DFT results

- Sn2S3Se, sheet: DFT-PBEsol IP 6.17 eV
- BaSnS2(010) (space group #14), d_slab = 6.0 Å: HSE06@PBE IP 4.29 eV
- SnGeO4(010) (space group #65), d_slab = 9.8 Å: DFT-PBEsol IP 7.19 eV
- MgZnF4(100) (space group #113), d_slab = 9.5 Å: DFT-PBEsol IP 8.64 eV
- thortveitite-type In2Ge2O7(110) (space group #12), d_slab = 10.6 Å: DFT (LDA) IP 7.57 eV
- InAl4P3As2(100) (space group #44), d_slab = 4.0 Å: DFT-PBEsol IP 5.56 eV
- hexagonal-diamond Ge (space group P63/mmc), (10-10) surface, 10.4 Å film, hydrogen-capped: rSCAN IP 4.51 eV
- ZnTe, slab model of the (10-10) surface, thickness ~7 Å, Se replacing the outermost Te atoms: DFT-PBEsol IP 5.71 eV
- β-Sn3N4(0001), d_slab = 3.5 Å: PBE+D3 IP 6.05 eV [measured: Sn3N4 (Fd-3m): ionisation energy = 5.9 eV (film)]
- Sn3SSe5 (space group Cm), sheet, 1 layer: r²SCAN+rVV10 (remark: doubtful) IP 6.32 eV
- In4TeSeS2 (space group #8), nanosheet, 2-layer-thick film: PBE+D3(BJ) (remark: doubtful) IP 5.83 eV
- 3R-MoS2, nanosheet, 4-layer-thick film: DFT (LDA) (remark: doubtful) IP 5.27 eV [measured: MoS2 (2H monolayer, P63/mmc): ionisation energy = 6.02 eV (monolayer, UPS)]